CdI2-type NiO2, -0.8% uniaxial strain parallel to [1-100]; LDA (remark: doubtful: it relaxed to a cell whose proportions differ from the given one's by over 8%); volume: 9.2 Å³/atom
CdSe (space group R-3m); rev-vdW-DF2; mean electron effective mass: 0.11 m_e; vs experimental value: CdSe (phase not stated): electron mass 0.13 m_e (4 K)
YbCd2P2 (space group P-3m1); PBEsol; elastic constant C44: 38.22 GPa; Poisson's ratio (Hill average): 0.263; longitudinal speed of sound in a polycrystal: 4.034 km/s; transverse speed of sound in a polycrystal: 2.287 km/s; elastic Debye temperature: 274.6 K
Pd8SeS (space group P-4), +0.8% uniaxial strain parallel to [100]; SevenNet-l3i5 (machine-learned potential); volume: 15.8 Å³/atom
LiBa2RuO6 (space group Fm-3m); SevenNet-0 (machine-learned potential); lowest optical phonon at the zone centre (negative if imaginary): 107.6 cm⁻¹
Fe2CoMn3 (space group P2/m), (010) biaxial strain, ε = -0.5%; CHGNet 0.3.0 (machine-learned potential); energy relative to the unstrained cell: 0.496 meV/atom; mean in-plane stress, positive in tension: -1.380 GPa
cubic quadruple perovskite SrMn7O12, (001)-plane biaxial strain: -3%, cell clamped out of plane; r²SCAN (remark: doubtful: two programs disagree under PBEsol); net magnetic moment: 1.35 μB/atom
CrV2MoO6 (space group R3), -0.8% biaxial strain in the (0001) plane; PBEsol; volume: 9.5 Å³/atom
Ba2TiGeO6 (space group P4/mmm), constrained to the Ba2ZrGeO6 lattice; HSE12s; calculated smallest direct gap: 3.656 eV; median energy of the optical transitions: 9.046 eV
Ti2Co3Ni2Al3 (space group P4mm), on the lattice of Ti2Ru3Ni2Al3; r²SCAN; mean distance to the nearest neighbour: 2.574 Å; mean distance from the Co site to its 14 nearest neighbours: 2.759 Å
Cs2MnF6 (space group P-3m1); PET-OMat-S (machine-learned potential); volume: 19.4 Å³/atom
CF3I (space group Cmce), at 1 GPa; r²SCAN+rVV10; calculated band gap: 3.55 eV
TaNbO4 (space group R3m); r²SCAN; calculated band gap: 0.00 eV
Ge2TeS3 (space group C2), uniaxial [010] strain of +1%, laterally clamped; HSEsol; calculated band gap: 2.56 eV
Se3Te2 (space group Cc), (001) biaxial strain, ε = +3.6%; DD-r²SCANH; calculated band gap: 1.59 eV; vs experimental value: Te0.4Se0.6 (alloy, P3121): band gap 1.25 eV (film, transmittance and reflectance)
V2WO8 (space group P1), P1 ordering, 30% unlike pairs; r²SCAN; formation energy: -2.39 eV/atom
Tl2SCl4Br2 (space group I4/mmm), constrained to the Cs2SCl4Br2 lattice; HSE06; calculated smallest direct gap: 3.011 eV; hole mass (harmonic mean over directions): 1.835 m_e
K2PtCl6-type Rb2MoBr6; rVV10+U; net magnetic moment: 0.22 μB/atom
CoCu5 (space group C2/m); r²SCAN+SOC; net magnetic moment: 0.31 μB/atom
Ta8Pb (space group I4/mmm); AM05; calculated band gap: 0.00 eV
WPd3Cu2 (space group P4/mmm), -2% biaxial strain in the (001) plane; r²SCAN; lattice constant a: 2.719 Å; lattice constant c: 11.11 Å; density: 12.74 g/cm³; mean distance to the nearest neighbour: 2.642 Å; shortest distance from Pd to its first shell of neighbours: 2.607 Å; longest distance from Pd to its first shell of neighbours: 2.747 Å
CaZnO2 (space group Pmmn), (001) biaxial strain, ε = -1.2%; vdW-DF2 (remark: doubtful); hole mass (harmonic mean over directions): 0.899 m_e
Sc4P3S (space group Cmmm), +1.6% biaxial strain in the (100) plane, other dimensions held; r²SCAN+D3(BJ)-ATM; density of states within about 0.2 eV of the Fermi level: 0.218 states/eV per atom; energy relative to the unstrained cell: 7.368 meV/atom; mean in-plane stress, positive in tension: 3.893 GPa
InGa5AsSb5 (space group P3m1), +1.2% uniaxial strain parallel to [0001]; r²SCAN+D3(BJ); calculated smallest direct gap: 0.162 eV